| compound | space group | case | theory | remark | result | experimental value |
|---|---|---|---|---|---|---|
| Co₃Ag₂Al | No. 12 | - | DFT (PBEsol) | - | average DOS within approximately ±0.2 eV of the Fermi level 0.852 states/eV per atom; spin polarization around the Fermi energy -58.99 %; Hill shear modulus 53.42 GPa; E_VRH 143.8 GPa; largest single-site spin moment (m_max) 1.746 μB; VRH Poisson's ratio 0.346 | - |
| 3R-moly disulfide | - | -1.5% uniaxial strain along [11-20] | r²SCAN+D3(BJ) | - | V/N 17.7 Å3/atom | unstrained MoS2 (R3m): volume 17.68 Å³/atom (diffraction) |
| MgInP | No. 156 | - | DFT (PBEsol) | - | wavenumber of the lowest-lying optical phonon at the Brillouin zone centre (negative if imaginary) 146.8 cm⁻¹ | - |
| Sc₂PO | No. 166 | - | DFT (PBEsol) | - | K0 132 GPa | - |
| B2PAs | P-4m2 | -0.75% biaxial strain in the (100) plane | HSE06 hybrid DFT | - | calculated band-gap energy 1.71 eV | - |
| Ag₂MnSiS₃Se | No. 8 | - | DFT (PBEsol) | - | directional harmonic mean hole mass ⟨1/mh*⟩⁻¹ 0.993 m₀; Hill shear modulus 16.98 GPa; E_VRH 46.86 GPa; largest single-site spin moment (m_max) 4.122 μB; VRH Poisson's ratio 0.380; polycrystalline longitudinal elastic wave velocity vl 4.354 km/s | - |
| CdSiPSb | No. 24 | - | r2SCAN meta-GGA | - | V/N 25.5 Å3/atom | - |
| YMn₂Ga₂C | No. 123 | -3% uniaxial strain along [100], other dimensions held | r2SCAN meta-GGA | - | average nearest-neighbor distance ⟨dNN⟩ 2.255 Å; shortest Y–X distance (X in the first shell) 2.771 Å; d_max from Y to its first coordination shell 3.424 Å | - |
| Ir2RhZn | Pmm2 | - | DFT-LDA | - | calculated band-gap energy 0.00 eV | - |
| RbAuC₂ | No. 123 | - | r2SCAN meta-GGA | - | average high-frequency dielectric constant 3.751; polarization-averaged long-wavelength refractive index 1.937; optical anisotropy Δn (ne − no) 0.822 | - |
| ordered Cs₀.₇₅K₀.₂₅Au | No. 221 | - | r²SCAN-L | - | calculated band-gap energy 1.75 eV | - |
| RhPdO₂ delafossite | - | - | DFT (PBEsol) | - | ΔEf -0.60 eV/atom | - |
| SrSn₂Bi | No. 123 | - | PET-MAD-S 1.6 (machine-learned potential) | - | K0 42 GPa | - |
| La6SnSiC2 | Fm-3m | - | HSE06 hybrid DFT | - | average DOS within approximately ±0.4 eV of the Fermi level 0.404 states/eV per atom; Hill shear modulus 46.74 GPa; E_VRH 114.0 GPa; elastic stiffness constant C11 148.3 GPa; elastic stiffness constant C12 27.60 GPa; elastic stiffness constant C44 39.37 GPa | - |
| BSiPN4 | R3 | - | PBEsol+D3 | - | directional harmonic mean hole mass ⟨1/mh*⟩⁻¹ 1.101 m₀; Hill shear modulus 79.43 GPa; E_VRH 210.9 GPa; elastic stiffness constant C11 434.0 GPa; elastic stiffness constant C12 111.5 GPa | - |
| Ta₄Ni₇Ir | No. 12 | - | HSE06 hybrid DFT | - | calculated band-gap energy 0.00 eV | - |
| SrAgIn | Imm2 | - | HSEsol | - | calculated band-gap energy 0.00 eV | - |
| In₂Ga₂S₃Te | No. 156 | - | rVV10 | without LO-TO splitting | highest-frequency Γ mode without LO–TO splitting 280 cm⁻¹ | - |
| Cu₂SnS₃ (dicopper tin trisulfide) | No. 44 | -2% biaxial strain in the (001) plane | HISS | - | V/N 19.8 Å3/atom | unstrained Cu2SnS3 (Cc): volume 20.06 Å³/atom (293 K, diffraction) |
| V₃In | No. 223 | on the lattice of Ta3In | DFT-LDA | - | calculated band-gap energy 0.00 eV | unstrained V3In (phase not stated): band gap 0 eV (a metal, no gap) |
| Au₂As | No. 225 | - | r2SCAN meta-GGA | - | average DOS within approximately ±0.2 eV of the Fermi level 0.308 states/eV per atom; mean carrier speed at the Fermi energy 8.064 10⁵ m/s; free-carrier plasma energy averaged over all directions 5.209 eV; ⟨ρλ⟩ (orientational average) 15.56 10⁻¹⁶ Ω m² | - |
| CaMgAsCl | No. 166 | - | B3LYP | - | calculated lowest direct band-gap energy E_dir 3.794 eV | - |
| AuSnSb | P3m1 | - | r2SCAN meta-GGA | without LO-TO splitting | highest-frequency Γ mode without LO–TO splitting 127 cm⁻¹ | - |
| GaAl₆Sb₃As₄ | No. 12 | - | SOGGA | - | V/N 20.0 Å3/atom | - |
| BaPb3Te4 | Cmmm | - | SCAN | - | calculated lowest direct band-gap energy E_dir 1.262 eV | - |
| WZnAl₂ | No. 69 | - | vdW-DF3-opt2 | - | average DOS within approximately ±0.4 eV of the Fermi level 0.106 states/eV per atom | - |
| AgScAu₂Si₂ | No. 38 | - | HSE03 | - | calculated band-gap energy 0.00 eV | - |
| BeZn₃Te₄ | No. 156 | - | r2SCAN meta-GGA | - | ΔEf -0.51 eV/atom | - |
| Zr₆PtSb₂ | No. 189 | +3.6% biaxial strain in the (11-20) plane, other dimensions held | r2SCAN meta-GGA | without LO-TO splitting | highest-frequency Γ mode without LO–TO splitting 201 cm⁻¹ | - |
| KBiO2 | C2/c | +2% biaxial strain in the (010) plane | DFT (PBEsol) | without LO-TO splitting | highest-frequency Γ mode without LO–TO splitting 508 cm⁻¹ | - |
| BaSrBiInS5 | Cmc21 | - | DFT (PBEsol) | - | me* 0.27 m₀ | - |
| ordered Sn₀.₄Ge₀.₆ | No. 74 | - | GFN1-xTB (tight binding) | - | wavenumber of the lowest-lying optical phonon at the Brillouin zone centre (negative if imaginary) 21.48 cm⁻¹ | - |